{"compound": "NbCuO3", "space_group": "C2/m, no. 12", "method": "DFT (r2SCAN)", "lattice contribution to the thermal conductivity along a at 300 K (Boltzmann transport, r2SCAN functional) [W/(m·K)]": 1.91, "BTE-calculated b-direction phonon thermal conductivity κph at 300 K in r2SCAN [W/(m·K)]": 1.41, "lattice contribution to the c-axis thermal conductivity at 300 K from Boltzmann transport theory at the r2SCAN level [W/(m·K)]": 1.90, "cutoff MFP giving half of the total lattice thermal conductivity at 300 K by the BTE with the r2SCAN meta-GGA [nm]": 13.6, "average LTC at 300 K excluding isotope scattering, from r2SCAN Boltzmann transport calculations [W/(m·K)]": 1.74, "fractional four-phonon contribution to the inverse lifetime of heat-carrying phonons at 300 K from Boltzmann transport theory at the r2SCAN level [%]": 19.0}
{"compound": "InZr2Sc (100)", "space_group": "I4/mmm, no. 139", "method": "DFT (r2SCAN)", "work function φ [eV]": 3.63}
{"compound": "Pt5BaGe2", "space_group": "Immm, no. 71", "method": "DFT (r2SCAN)", "ΔHf [eV atom⁻¹]": -0.62}
{"compound": "TiMnMg2O5", "space_group": "Ima2, no. 46", "method": "r²SCAN+U", "V/N [Å3/atom]": 11.4}
{"compound": "ordered Zr0.25Ti0.75N", "space_group": "Cmmm, no. 65", "method": "DFT (r2SCAN)", "mass density [g cm⁻³]": 5.94, "decomposition energy (negative if stable) [meV/atom]": 53, "energy of cohesion [eV atom⁻¹]": 6.75, "Fermi-level density of states [per eV per atom]": 0.42}
{"compound": "NO2TaF6", "space_group": "Cmmm, no. 65", "method": "BSE on r²SCAN", "X-ray linear dichroism (XLD) at the fluorine K edge [Mb]": 1.33, "Bethe-Salpeter exciton binding energy Eb of the first F 1s absorption peak [eV]": 1.8}
{"compound": "Al2SiS", "space_group": "I-42d", "method": "DFT (r2SCAN)", "mass density [g cm⁻³]": 2.19, "decomposition energy (negative if stable) [meV/atom]": 77, "energy of cohesion [eV atom⁻¹]": 4.14}
{"compound": "WSc2O6", "space_group": "P4_2/mnm, no. 136", "method": "DFT (r2SCAN)", "calculated Kane energy at the minimum direct band gap [eV]": 0.00}
{"compound": "PrBa2SbO6", "space_group": "R-3, no. 148", "method": "r²SCAN with the gap of HSE06, with independent particles", "k (film, λ = 193 nm)": 0.10, "refractive index n of the film at 193 nm": 2.74}
{"compound": "TaSc4N5", "space_group": "Immm, no. 71", "method": "Eliashberg theory (on r²SCAN's linear response, with PBEsol's spin-orbit correction)", "Sommerfeld constant from r2SCAN with any spin-orbit coupling correction included [mJ/(mol K²)]": 7.31, "anisotropic Eliashberg Tc (r2SCAN, with any spin-orbit correction) [K]": 12.6, "EPC constant λ": 0.77, "isotropic Eliashberg Tc (r2SCAN, SOC-corrected where applicable) [K]": 6.6, "relative width of the superconducting gap distribution on the Fermi surface in r2SCAN, with any spin-orbit coupling correction [%]": 191, "r2SCAN London penetration depth λL in the clean limit, including any SOC correction [nm]": 59}
{"compound": "ScNdO3", "space_group": "Pnma, no. 62", "system": "temperature: 300, grain: 20, mass of: Sc, mass: 69.7", "method": "Boltzmann equation in the hybrid HSE06, with Sc's mass set to 69.7", "wave-like tunneling fraction of κL at 300 K from the HSE06 Boltzmann transport equation with one element's atomic mass altered [%]": 8.45, "4ph share of the total scattering rate of heat-carrying phonons at 300 K (HSE06 phonon BTE, mass substitution on one element) [%]": 10.9, "phonon mean free path at 50% cumulative lattice thermal conductivity at 300 K (BTE, HSE06, one element's mass changed) [nm]": 65.6, "κ_lat(300 K) along the a axis from the BTE with HSE06 force constants and mass substitution on one element [W/(m·K)]": 4.56, "κph,b (300 K, HSE06 BTE, modified mass for one atomic species) [W/(m·K)]": 4.74, "κ_lat,c (300 K, BTE, HSE06, mass substitution on one element) [W/(m·K)]": 5.24}
{"compound": "BaPd2In3", "space_group": "P6/mmm", "method": "DFT (r2SCAN)", "B0 [GPa]": 70}
{"compound": "Tl2Pr", "space_group": "Cmmm, no. 65", "method": "DFT (r2SCAN)", "orientationally averaged coefficient of linear thermal expansion αL at 300 K from fully quasiharmonic r²SCAN calculations [×10⁻⁶ K⁻¹]": 21.6, "r²SCAN fraction of the positive part of CTE(300 K) compensated by modes with γi < 0 [%]": 0.00}
{"compound": "CdNa4P2", "space_group": "R-3m, no. 166", "method": "hybrid DFT (HSE06)", "calculated smallest direct band-gap energy Eg,dir [eV]": 1.58, "calculated band gap in the presence of spin-orbit coupling [eV]": 1.40, "mass density [g cm⁻³]": 2.38, "decomposition energy (negative if stable) [meV/atom]": -1}
{"compound": "Ba3SiO5", "space_group": "I4/mcm", "method": "HSE06, on the structure from r²SCAN+rVV10, of the electrons alone, at long wavelengths", "Δn (HSE06)": 0.009, "refractive index n (HSE06)": 1.854}
{"compound": "Ni4Mn", "space_group": "Cmmm, no. 65", "method": "DFT (r2SCAN)", "maximum atomic magnetic moment μ_max [Bohr magnetons]": 3.54, "saturation magnetisation μ_0M_s [T]": 1.33, "spin polarization ratio at the Fermi energy (absolute value) [%]": 45, "E(lowest non-FM order) − E(FM) [meV per magnetic atom]": 32, "measured": "Ni0.8Mn0.2 (alloy): ordered moment = 0.98 μB (for Mn, 96 K, in 20 kOe field, neutron diffuse scattering), saturation moment per atom = 0.43 μB (96 K, at elevated temperature, not extrapolated to 0 K, magnetization)"}
{"compound": "TlNaS2", "space_group": "Pna2_1, no. 33", "method": "r²SCAN+rVV10, at 0 K, by one route", "Psp [μC/cm²]": 45.4}
{"compound": "Al10MgO16", "space_group": "R3m, no. 160", "method": "Boltzmann equation in the hybrid HSE06", "relative weight of the Wigner coherence term in κ_lat at 300 K (BTE with the HSE06 hybrid functional) [%]": 6.19, "κL anisotropy (max/min) at 300 K from the HSE06 phonon BTE": 1.04, "min. principal κL (300 K, BTE, HSE06) [W/(m·K)]": 24.74, "mean relative phonon linewidth at 300 K (BTE, HSE06) [%]": 0.83, "HSE06 lattice thermal conductivity κ_lat at 300 K, averaged over x, y and z [W/(m·K)]": 25.4}
{"compound": "Cd3Se2S", "space_group": "Cc, no. 9", "method": "vdW-DF-cx", "calculated smallest direct band-gap energy Eg,dir [eV]": 0.63}
{"compound": "Bi2OSe2", "space_group": "P4/nmm, no. 129", "method": "HSE06+D3", "V/N [Å3/atom]": 22.9}
{"compound": "Ga2Ce", "space_group": "P6/mmm, no. 191", "method": "DFT (r2SCAN)", "magnetic moment per atom [Bohr magnetons per atom]": 0.35, "measured": "saturation moment per atom = 0.4667 μB"}
{"compound": "FeCuO3", "space_group": "C2/m, no. 12", "method": "r²SCAN+U", "shear modulus G [GPa]": 46, "Young's modulus of elasticity [GPa]": 115}
{"compound": "Sn2BeMgAs4", "space_group": "I-4, no. 82", "method": "strained cells' stresses (r²SCAN+rVV10)", "longitudinal modulus M passed to AMSET [GPa]": 106}
{"compound": "CCl2F2", "space_group": "Fdd2", "system": "(111) surface", "method": "r²SCAN+rVV10", "surface energy [J/m²]": 0.09}